First-principles data

WFeZn2 [P4/mmm, #123] by GGA-PBEsol → density of electronic states g(E) within roughly 0.2 eV on either side of the Fermi level 0.484 states/eV per atom, average vF 4.661 10⁵ m/s, spin polarization near EF -4.33 %, maximum atom-resolved spin moment 2.504 Bohr magnetons
SrAgNiF6 [P-31c, #163] by PBE+U → maximum atom-resolved spin moment 1.830 Bohr magnetons
Sc2In2Al3N7 [Cm, #8] by GGA-PBEsol → harmonic mean of the directional hole effective masses 0.522 m₀
rutile ruthenium dioxide, -1.2% (001) biaxial strain by GGA-PBEsol → cell volume per atom 10.1 Å³ per atom; vs measured: unstrained RuO2 (P42/mnm): volume = 10.46 Å³/atom (diffraction)
YLuO3 [P3m1], -1.5% biaxial strain in the (0001) plane by CHGNet 0.3.0 (machine-learned potential) → cell volume per atom 13.1 Å³ per atom
Li2CoTi3O8 [R-3m, #166] by PBE+U → enthalpy of formation -2.96 eV atom⁻¹
InCl3, sheet by GGA-PBE → theoretical bandgap energy 4.02 eV
Mg3Zn4S3Se4 [Imm2] by vdW-DF-cx → electron band mass 0.16 m₀
TiMoCN [R3m, #160] by GGA-PBEsol → enthalpy of formation -0.87 eV atom⁻¹
wurtzite AlP [P63mc], -3.6% biaxial strain in the (11-20) plane by WC → lowest zone-centre optic mode frequency (negative when imaginary) 86.09 cm⁻¹
SnSiO4 [P2] by SevenNet-l3i5+D3(BJ) (machine-learned potential) → enthalpy of formation -2.09 eV atom⁻¹
α-GeTe [R3m] by MACE-MPA-0 (machine-learned potential) (remark: doubtful: it includes the strain energy of another functional's geometry) → energy relative to the rock-salt phase -9.45 meV atom⁻¹
TiVS4 [P-3m1, #164] by DFT-LDA (remark: doubtful: it includes the strain energy of another functional's geometry) → enthalpy of formation -1.25 eV atom⁻¹
CuAlNBr [R3m, #160] by GGA-PBE → density of electronic states g(E) within roughly 0.2 eV on either side of the Fermi level 0.404 states/eV per atom, average vF 2.587 10⁵ m/s
Mn2ZnS3 [C2/m], C2/m order by PET-OMat-S (machine-learned potential) (remark: not the ground state) → enthalpy of formation -0.51 eV atom⁻¹
TiVC2 [P4/mmm] by MACE-MPA-0 (machine-learned potential) (remark: without LO-TO splitting) → ω_max(Γ) 607 cm⁻¹
Y2PCl3 [P4/mmm] by GGA-PBEsol → cell volume per atom 26.1 Å³ per atom
SnCdSeTe [R3m, #160] by PW91 → theoretical bandgap energy 0.00 eV
FeCoB2 [Amm2], +2% uniaxial strain along [100] by SevenNet-0 (machine-learned potential) → E(ε) − E(0) 1.888 meV atom⁻¹, uniaxial stress σ (positive in tension) 4.222 GPa
Ta2Nb2CN3 [I4/mmm, #139], +3% (001) biaxial strain by r2SCAN meta-GGA → a 4.554 Å, lattice parameter c 8.758 Å, crystallographic density Dx 11.00 g cm⁻³, nearest-neighbor distance averaged over all atoms 2.175 Å, shortest bond length from Nb to its first coordination sphere 2.132 Å, largest Nb–ligand distance in the first coordination shell 2.278 Å
MoSe2, sheet by GGA-PBE → electron affinity (EA) 3.88 eV
fluorite-type germanium dioxide by PBE+D3(BJ) → cell volume per atom 9.2 Å³ per atom; vs measured: GeO2 (P42/mnm): volume = 9.26 Å³/atom (diffraction)
PbSrF4 [R-3m, #166], with the lattice vectors of BaSrF4 by optB88-vdW → lowest zone-centre optic mode frequency (negative when imaginary) 61.35 cm⁻¹
Co2HfSi2 [I4/mmm], at 4 GPa by GGA-PBE → a 3.709 Å, lattice parameter c 9.581 Å, crystallographic density Dx 8.881 g cm⁻³, nearest-neighbor distance averaged over all atoms 2.358 Å, shortest bond length from Hf to its first coordination sphere 2.866 Å, largest Hf–ligand distance in the first coordination shell 3.029 Å